Simulation summary

According to PBE+D3(BJ), Hg₂Ga₂SSe₃ (P3m1) has an energy of formation of -0.17 eV per atom.
According to PBE+U, RbBaFeO3 (Cmce) has a volume of 19.1 Å³ per atom.
According to MACE-MPA-0 (machine-learned potential), CoAgSi2 (Pmn21) has a lowest optical phonon at the zone centre (negative if imaginary) of 80.67 cm⁻¹.
According to DFT-LDA, NaLaTi₂S₆ (Amm2) (remark: doubtful: the gap is so narrow that the bands may be crossed or inverted) has a calculated smallest direct gap of 0.633 eV.
According to GGA-PBE, CuH2 (P42/mnm) has a density of states within about 0.2 eV of the Fermi level of 0.116 states/eV per atom.
At the GGA-PBEsol level, hexagonal NbB₂ (-1% uniaxial deformation along [0001]) shows a volume of 9.1 Å³ per atom.
According to vdW-DF-cx, K₅Cl₄I (R-3m) has a hole mass (harmonic mean over directions) of 1.232 m_e, a shear modulus (Hill average) of 8.99 GPa, a Young's modulus (Hill average) of 22.78 GPa, an elastic constant C11 of 27.92 GPa and an elastic constant C12 of 8.47 GPa.
At the SCAN level, bcc Fe (Im-3m) (+0.75% uniaxial strain along [110]) (remark: doubtful: it includes the strain energy of another functional's geometry) shows an energy relative to the unstrained cell of -1.370 meV/atom.
At the AM05 level, Li₆CS (P-6m2) (+3% (0001) biaxial strain, out-of-plane dimension fixed) shows a density of states within about 0.2 eV of the Fermi level of 0.101 states/eV per atom, an energy relative to the unstrained cell of 7.266 meV/atom and a mean in-plane stress, positive in tension of 2.998 GPa.
At the r2SCAN meta-GGA level, La₅AgPb₃ (P6₃/mcm) (under biaxial strain of +2.4% in the (10-10) plane) shows an energy relative to the unstrained cell of 8.159 meV/atom and a mean in-plane stress, positive in tension of 1.651 GPa.
According to PET-MAD-S 1.6 (machine-learned potential), Cd2Zn2Se3Te (Pmm2) (+1.2% shear strain between [001] and [010]) has an energy relative to the unstrained cell of 0.340 meV/atom and a shear stress of 0.322 GPa.
At the DFT-LDA level, Ni2CuSn (F-43m) shows a volume of 12.4 Å³ per atom. When Ni2CuSn (Fm-3m) is measured, the volume is 13.05 Å³/atom (diffraction).
At the PBEsol+U level, Pb₂SnTiO₆ (P4mm) shows a calculated smallest direct gap of 2.150 eV.
At the WC level, SnGeO₄ (Pmn2₁) (under biaxial strain of -1% in the (010) plane) shows a volume of 11.0 Å³ per atom.
At the mBJ level, Sr₃Mo₂O₉ (R-3c) shows a calculated band gap of 3.51 eV.
According to HSE06 hybrid DFT, CdS (P63mc) has a calculated band gap of 2.26 eV. Measurements on CdS (cubic, F-43m) find a band gap of 2.5 eV (298 K).
According to LAK, 3C-SiC (F-43m) (remark: doubtful: it includes the strain energy of another functional's geometry) has an energy of formation of -0.30 eV per atom. In experiments on it, the formation enthalpy is -65.27 kJ/mol (β, 298.15 K).
At the PBE0@PBE level, Mg₆S₅Se (P3m1) (under biaxial strain of -1% in the (10-10) plane) shows a calculated band gap of 4.47 eV.
According to DFT-LDA, a free-standing 2D crystal of CoVS₂Br₂ (in-plane εxx = εyy = +1.5%) has a largest spin moment on one atom of 1.510 μB, an energy relative to the unstrained cell of 2.813 meV/atom and a mean in-plane stress, positive in tension of 1.246 N/m.
At the GGA-PBEsol level, Fe₂GeO₄ (Fd-3m) shows a volume of 10.4 Å³ per atom. Experimentally, it has a volume of 10.63 Å³/atom (diffraction).
At the r2SCAN meta-GGA level, Nb₃B₄ (Immm) (under biaxial strain of -3% in the (001) plane) shows a density of states within about 0.2 eV of the Fermi level of 0.272 states/eV per atom.
According to GGA-PBEsol, a free-standing 2D crystal of Na₂H₆SnSe₆ has a height between the outermost atoms of 5.055 Å, a lattice constant a of 7.630 Å and a mean distance from the Se site to its first shell of neighbours of 1.483 Å.
According to PET-MAD-S 1.6 (machine-learned potential), InGaN₂ (P3m1) (6 GPa) has a lowest optical phonon at the zone centre (negative if imaginary) of 108.5 cm⁻¹.
At the r2SCAN meta-GGA level, Bi₂O₃ (P4₂/mcm) shows an energy of formation of -1.15 eV per atom. When Bi2O3 (monoclinic, P21/c) is measured, the formation enthalpy is -574 kJ/mol (298 K).
According to GGA-PBE, ScNbGe₄ (F222) (remark: doubtful: it includes the strain energy of another functional's geometry) has an energy of formation of -0.40 eV per atom.
According to GW (G0W0@PBE), layered α-LiAlO₂ (+1.5% (0001) biaxial strain, out-of-plane dimension fixed) has a calculated smallest direct gap of 8.914 eV.
At the GGA-PBEsol level, Ni₂Cu₃ (R-3m) (+3% uniaxial deformation along [0001]) (remark: doubtful) shows a largest spin moment on one atom of 0.000 μB.
According to GGA-PBEsol, SnGeSi₂O₈ (Pm) (under biaxial strain of -1.5% in the (001) plane) has a longest distance from Si to its first shell of neighbours of 1.835 Å and a strain normal to the (001) plane of 1.604 %.
According to GGA-PBEsol, Sc₂LuAlO₆ (P-6m2) has a volume of 11.9 Å³ per atom.
At the DFT-LDA level, GaB₅N₃Sb₃ (P-6m2) shows a calculated band gap of 0.00 eV.
At the r2SCAN meta-GGA level, ZrSiTe (P4/nmm) (remark: doubtful: it relaxed to a cell whose proportions differ from the given one's by over 8%) shows a density of states within about 0.2 eV of the Fermi level of 0.241 states/eV per atom, a shear modulus (Hill average) of 34.97 GPa, a Young's modulus (Hill average) of 82.26 GPa, an elastic constant C11 of 178.2 GPa, an elastic constant C12 of 32.84 GPa and an elastic constant C13 of 18.25 GPa.
At the GGA-PBEsol level, W₃Mo₂N₅ (Amm2) (+1.6% (100) biaxial strain, out-of-plane dimension fixed) shows a density of states within about 0.2 eV of the Fermi level of 0.535 states/eV per atom and a mean in-plane stress, positive in tension of 12.91 GPa.